First-principles data

Formula	Symmetry	Theory	Calculated E$_g$ [eV]	lab value
monoclinic MnSn$_2$F$_6$	C2/c	r2SCAN+U	3.69	-
marcasite cobalt disulfide	-	r2SCAN meta-GGA	0.00	CoS2 (Pa-3): band gap 0 eV (a metal, no gap)
KSc(SO4)2	P-3m1	HSE06 hybrid DFT	6.19	-
orthorhombic K$_2$CoS$_2$	Ibam	r2SCAN meta-GGA	1.60	-
rhombohedral K$_3$As$_{11}$	R3	HSE06 hybrid DFT	1.79	-
tetragonal Sr$_2$SiO$_3$Br$_2$	I4/m	r2SCAN meta-GGA	5.18	-
rhombohedral caesium germanium iodide	-	G0W0 with spin-orbit coupling	1.33	band gap 1.6 eV
orthorhombic silicon disulfide	F222	r2SCANh	3.03	-